Computed values

formula & symmetry & theory & volume [Å3/atom] & measured \\
\hline
ScGe & I41/amd & PBEsol & 18.6 & - \\
chalcopyrite ZnSiAs2 & I-42d & r2SCAN & 21.4 & - \\
Cd3TeSe2 & C2 & MACE-MPA-0 (machine-learned potential) & 28.4 & - \\
body-centered tetragonal Ga & - & HSE06 & 18.5 & Ga (Cmcm): volume 18.63 Å³/atom (220 K, diffraction) \\
ZnPdPt2Mg4 & C2/m & PBEsol & 15.7 & - \\
BiY4Te3 & Cmmm & SevenNet-0 (machine-learned potential) & 29.9 & - \\
Zn4NiPtLa2 & Amm2 & r²SCAN+rVV10 & 19.1 & - \\
V6TeSe & Pm-3 & r²SCAN-L & 13.9 & - \\